Computed values

Task: estimate the optB86b-vdW result for Ti2NbAu (Fm-3m).
Answer: formation energy -0.26 eV per atom

Task: estimate the PBEsol result for Cd3Se2Te (P3m1) ((0001)-plane biaxial strain: -1.5%).
Answer: volume 29.6 Å³ per atom

Task: estimate the optB86b-vdW+SOC result for NiPd5Ag2 (P2/m).
Answer: magnetic moment 0.23 μB per atom

Q: What does PBEsol give for Ga2SiO5 (Pnnm)?
A: The electron effective mass is 0.36 electron masses.

Task: estimate the r2SCAN result for HfZrSi2 (Amm2) (on the lattice of HfZrGa2).
Answer: computed band gap 0.00 eV

When La2S3 (Pnma) is measured, the volume is 25.78 Å³/atom (diffraction).
Q: What does r2SCAN+D3(BJ) give for La2S3 (C2/c)?
A: The volume is 31.0 Å³ per atom.

Q: What does r2SCAN give for In4Bi (P-3m1) (uniaxial strain ∥ [1-100]: -1.6%)?
A: The density of states within about 0.2 eV of the Fermi level is 0.420 states/eV per atom, the energy relative to the unstrained cell is 0.196 meV/atom and the uniaxial stress, positive in tension is -0.219 GPa.

Task: estimate the r2SCAN result for IrCu8 (I4/mmm) (-0.75% uniaxial strain along [110]).
Answer: mean transverse strain 0.329 %

Q: What does PET-OMAD-S (machine-learned potential) give for ordered Mg0.25Cd0.25Zn0.5S0.75Se0.25 (Cm)?
A: The bulk modulus is 63 GPa.

Task: estimate the PBEsol result for RaCaBr4 (C2/m).
Answer: mean electronic relative permittivity 3.541 and long-wavelength refractive index (mean over directions) 1.882

Task: estimate the TASK result for LuGaSe2 (R-3m).
Answer: electron effective mass 0.61 electron masses

Task: estimate the HSE06 result for Ti2RuPdGa2 (P-6m2) (at 12 GPa).
Answer: volume 13.9 Å³ per atom

Task: estimate the MACE-MPA-0 (machine-learned potential) result for Cu2GeSSe2 (Cmc21) ((010)-plane biaxial strain: -1.2%) (remark: without LO-TO splitting).
Answer: highest zone-center phonon 294 cm⁻¹

Q: What does r2SCAN give for ZnPd5As (P4/mmm)?
A: The lowest optical phonon at the zone centre (negative if imaginary) is 84.86 cm⁻¹.

Q: What does BEEF-vdW give for LuMn2O6 (P-31m)?
A: The density of states within about 0.2 eV of the Fermi level is 0.516 states/eV per atom, the spin polarisation near the Fermi level is 100 % and the largest spin moment on one atom is 2.502 μB.

Task: estimate the PBEsol result for Cs2PbZn2Se4 (C2/m) (fixed Cs2PbZn2S4 cell).
Answer: static dielectric constant 14.2

Q: What does PBEsol give for Rh2Zr3Cd (Fmmm) (fixed Rh2CdIn3 cell)?
A: The computed band gap is 0.00 eV.

Q: What does OFR2 give for Zr8CN (Fm-3m)?
A: The volume is 19.1 Å³ per atom.

Q: What does r2SCAN+D3(BJ) give for BeAgVO4 (I-4)?
A: The lowest optical phonon at the zone centre (negative if imaginary) is 78.05 cm⁻¹, the mean electronic relative permittivity is 4.149, the long-wavelength refractive index (mean over directions) is 2.037 and the birefringence (extraordinary less ordinary index) is -0.207.

Task: estimate the r2SCAN result for Pb3ZnSTe2Se (Pm).
Answer: computed band gap 1.00 eV

Q: What does PBEsol give for Ta2ZrWC3 (R3m) (on the lattice of Ta2NbWC3)?
A: The phonon-limited resistivity at 300 K is 57.8 μΩ cm.

Task: estimate the r2SCAN+D3(BJ) result for In5GaN6 (C222) (remark: doubtful: the gap is so narrow that the bands may be crossed or inverted).
Answer: computed band gap 0.14 eV

Experimentally, Pt2Si (I4/mmm) has a volume of 15.49 Å³/atom (diffraction).
Q: What does HSEsol give for tetragonal Pt2Si?
A: The volume is 15.0 Å³ per atom.

Task: estimate the SevenNet-0+D3(BJ) (machine-learned potential) result for ordered Cd0.5Hg0.5S (I-42d) ((100)-plane biaxial strain: +0.5%).
Answer: lowest optical phonon at the zone centre (negative if imaginary) 26.08 cm⁻¹

Q: What does r2SCAN give for SiO2 (Cc) (+1.6% biaxial strain in the (010) plane)?
A: The longest distance from Si to its first shell of neighbours is 1.614 Å.

Task: estimate the PBEsol result for Sr2CaGaN3 (P4/mmm).
Answer: lowest optical phonon at the zone centre (negative if imaginary) 61.91 cm⁻¹

Task: estimate the HSE06 result for ordered Cd0.75Zn0.25Se0.75Te0.25 (Cm).
Answer: lowest optical phonon at the zone centre (negative if imaginary) 33.10 cm⁻¹

Q: What does PBEsol give for ordered PbHf0.5Ti0.5O3 (Imm2) (at 12 GPa) (remark: without LO-TO splitting)?
A: The highest zone-center phonon is 869 cm⁻¹.

Q: What does PBEsol give for Zn3MoO6 (R-3)?
A: The hole mass (harmonic mean over directions) is 2.571 m_e.

Task: estimate the HSE06 result for CoAlSi (P21/m).
Answer: density of states within about 0.2 eV of the Fermi level 0.379 states/eV per atom

Task: estimate the HSE06 result for Ca2SnGeTe4 (P2/m) (remark: without LO-TO splitting).
Answer: highest zone-center phonon 193 cm⁻¹

Q: What does WC give for AlGa2Ge (P4/mmm)?
A: The volume is 17.9 Å³ per atom.